PET-MAD-S 1.6 (machine-learned potential) predicts that V₄SiSnC₂ (P-6m2, No. 187) (on the lattice of V4GaSnC2) has a minimum optical phonon frequency ω_min at the Γ point (imaginary modes negative) of 90.67 cm⁻¹.
GGA-PBEsol gives MgZn₂Se₃ (P-4m2, No. 115) a zero-frequency electronic refractive index (directional average) of 2.528.
PET-OMat-S (machine-learned potential) predicts that HfZrTa₂N₂ (Imma, No. 74) has an average volume per atom of 14.4 Å³/atom.
HSE predicts that Pb₂SSe (I4₁/amd, No. 141) (at 1 GPa) has a ΔV/V of -1.774 %.
GGA-PBEsol predicts that BAl₃SbAs₃ (P3m1, No. 156) has a Debye temperature from elastic wave velocities of 344.6 K.
Experimentally, AgGaO2 (Pna21) has a volume of 13.59 Å³/atom (293 K, diffraction). LDA gives alpha-AgGaO₂ an average volume per atom of 11.7 Å³/atom.
PBEsol+D3(BJ) predicts that CaS₃ (Aea2, No. 41) has a me* of 0.58 m₀.
vdW-DF2 gives ScInZn2Rh2O8 (C2/m) a theoretical band gap Eg of 0.71 eV.
PET-OMat-S (machine-learned potential) predicts that hexagonal Gd2O3 (P-3m1) (-1.2% biaxial strain in the (10-10) plane) has a minimum optical phonon frequency ω_min at the Γ point (imaginary modes negative) of 99.96 cm⁻¹.
In the lab, CaMgC2O6 (R-3) shows a volume of 10.67 Å³/atom (297 K, diffraction). LDA gives dolomite CaMgC2O6 (R-3) an average volume per atom of 10.2 Å³/atom.
GGA-PBEsol gives W₂Co₆Al₃Cu (I4mm, No. 107) a polycrystalline longitudinal sound velocity of 6.200 km/s, a S-wave velocity of the polycrystalline material of 3.479 km/s and a Debye temperature from elastic wave velocities of 508.6 K.
Experiment gives PtIn2 (Fm-3m) a = 6.36 Å (CaF2 type) and a density of 10.94 g/cm³ (damiaoite). r²SCAN predicts that PtIn₂ (Fm-3m, No. 225) has a lattice parameter a of 6.402 Å, a calculated density of 10.75 g/cm3, an average nearest-neighbour interatomic distance of 2.772 Å and an average distance d_avg from In to the 4 nearest atoms of 2.772 Å.